Computed values

BaSO<sub>4</sub> (barium sulfate) (space group Cmcm, #63) was studied in r2SCAN, where its average volume per atom equals 16.9 Å³ per atom. Measurements on BaSO4 (Pnma) find a volume of 14.45 Å³/atom (diffraction).

TiGeSi (space group F222) was studied in PBE, where its unit-cell edge length a equals 4.940 Å, its b equals 8.462 Å, its lattice parameter c equals 8.705 Å, its ρ<sub>calc</sub> equals 5.424 g/cm³ and its nearest-neighbor distance averaged over all atoms equals 2.599 Å.

Within PBEsol, LuRbAsI (space group R3m, #160) (at 4 GPa) is found to have a unit-cell edge length a of 4.119 Å, a lattice parameter c of 24.10 Å, a ρ<sub>calc</sub> of 6.503 g/cm³, a nearest-neighbor distance averaged over all atoms of 2.932 Å, a minimum first-shell distance around Lu of 2.673 Å and a maximum distance from Lu to its first-shell neighbors of 2.673 Å.

Within PBEsol+D3(BJ)-ATM, GeSiC<sub>2</sub> (space group P-6m2, #187) (+0.5% uniaxial strain along [0001]) is found to have an electron band mass of 0.36 m_0.

Within PBE+U, Cr<sub>2</sub>Sb<sub>2</sub>Fe<sub>2</sub>O<sub>9</sub> (space group P2<sub>1</sub>/c, #14) is found to have an average volume per atom of 13.7 Å³ per atom.

Within WC, rutile vanadium dioxide (space group P4<sub>2</sub>/mnm, #136) (-1.2% biaxial strain in the (001) plane) is found to have an electronic DOS in a window of about ±0.2 eV centered on the Fermi energy of 0.504 states/eV per atom, an electron spin polarization in an energy window around E<sub>F</sub> of 98.86 % and a maximum site-projected spin moment of 1.036 μB.

CdZnS2 (space group R3m) (-0.8% uniaxial strain along [0001]) was studied in r2SCAN, where its average strain perpendicular to the loading direction equals 0.255 %.

Within PBEsol, a free-standing 2D crystal of TaSnSe<sub>4</sub> is found to have an electronic DOS in a window of about ±0.2 eV centered on the Fermi energy of 0.448 states/eV per atom.

Within PBE, RuAuC<sub>2</sub>O<sub>6</sub> (space group R-3, #148) is found to have a net magnetization of 0.10 μB per atom.

Al<sub>3</sub>Cu (space group R-3m, #166) (+1% biaxial strain in the (11-20) plane) was studied in PBE (remark: doubtful), where its lattice strain Δd/d<sub>0</sub> of the (11-20) planes equals -1.040 %.

WIrO<sub>5</sub> (space group Amm2, #38) (+0.8% biaxial strain in the (001) plane) was studied in PBE, where its net magnetization equals 0.00 μB per atom.

InCuAgPd<sub>3</sub> (space group P-6m2, #187) (at 2.5 GPa) was studied in WC, where its computed band gap equals 0.00 eV.

MgSrO<sub>2</sub> (space group Pnma, #62) was studied in PBE, where its Debye temperature from elastic constants equals 443.5 K.

Ruddlesden–Popper Sr3Ti2O7 (space group I4/mmm) was studied in PET-OMAD-S (machine-learned potential), where its average volume per atom equals 12.7 Å³ per atom. Experiment gives it a volume of 12.92 Å³/atom (diffraction).

Within PBE+D3(BJ), MoWS<sub>4</sub> (space group P-6m2, #187) is found to have an average volume per atom of 17.3 Å³ per atom.

Within AM05, 3C-silicon carbide (space group F-43m, #216) is found to have an energy relative to the R3m phase of 0.24 meV per atom.

Within LDA, InAlSc<sub>8</sub>N<sub>10</sub> (space group P2/m, #10) (+3% biaxial strain in the (001) plane) is found to have an average in-plane stress (tensile positive) of 13.88 GPa.

Within HSE06, a sheet of WMoSe3Te (remark: doubtful) is found to have an ionization potential of 5.69 eV.

Within PBEsol, Ni<sub>2</sub>YSi<sub>2</sub> (space group I4/mmm, #139) (+2.25% biaxial strain in the (001) plane, other dimensions held) is found to have a nearest-neighbor distance averaged over all atoms of 2.464 Å, a minimum first-shell distance around Si of 2.307 Å and a maximum distance from Si to its first-shell neighbors of 2.448 Å.

Within PBE, Ga<sub>2</sub>In<sub>4</sub>As<sub>3</sub>Sb<sub>3</sub> (space group Amm2, #38) is found to have an electronic DOS in a window of about ±0.4 eV centered on the Fermi energy of 0.309 states/eV per atom.

Within PBE, Ni<sub>2</sub>RuMo<sub>3</sub>Si<sub>3</sub> (space group P3m1, #156) is found to have an electronic DOS in a window of about ±0.2 eV centered on the Fermi energy of 0.309 states/eV per atom.

NiBrI (space group R3m, #160) (+2% biaxial strain in the (0001) plane, other dimensions held) was studied in rev-vdW-DF2, where its computed band gap equals 0.32 eV.

monoclinic nickel(II) tungstate (+1.2% uniaxial strain along [100]) was studied in CHGNet 0.3.0 (machine-learned potential), where its E(ε) − E(0) equals 0.498 meV per atom and its uniaxial normal stress (compression negative) equals 1.207 GPa.

Within PBEsol, Cr<sub>2</sub>WTiC<sub>2</sub> (space group P4mm, #99) (-0.75% uniaxial strain along [110]) is found to have an average volume per atom of 10.6 Å³ per atom.

Within PBE, AlIn<sub>2</sub>ScN<sub>4</sub> (space group Cm, #8) is found to have an average Sc-site bond length (4 nearest neighbors) of 2.097 Å.

Within r²SCAN+D3(BJ), HgInH<sub>2</sub>O<sub>2</sub> (space group C2, #5) (remark: doubtful: it includes the strain energy of another functional's geometry) is found to have a formation energy from the elements of -0.74 eV per atom.

NbTa<sub>2</sub>HfO<sub>8</sub> (space group Imm2, #44) (-1% uniaxial strain along [010]) was studied in rev-vdW-DF2, where its electronic DOS in a window of about ±0.4 eV centered on the Fermi energy equals 0.359 states/eV per atom.

Na3SbAs2Cl2 (space group Fmm2) (at 1.5 GPa) was studied in LDA, where its electronic DOS in a window of about ±0.2 eV centered on the Fermi energy equals 0.354 states/eV per atom.

Ba2VNbO6 (space group P4/mmm) was studied in r2SCAN (remark: doubtful), where its maximum site-projected spin moment equals 1.378 μB.

A free-standing 2D crystal of GaInTe<sub>2</sub> was studied in LDA, where its computed E<sub>g</sub>^dir equals 1.450 eV.

LiFePO4 (space group Pnma) (+0.5% biaxial strain in the (001) plane) was studied in PBEsol, where its net magnetization equals 0.57 μB per atom. As measured, unstrained LiFePO4 (orthorhombic olivine, Pnma) has a saturation moment per atom of 0.6286 μB (single crystal, in a saturating field, 5 K, pulsed-field magnetization).

Within PBE, Hf<sub>3</sub>Ge<sub>2</sub> (space group P4/mbm, #127) (-1% biaxial strain in the (110) plane) is found to have an electronic DOS in a window of about ±0.2 eV centered on the Fermi energy of 0.686 states/eV per atom.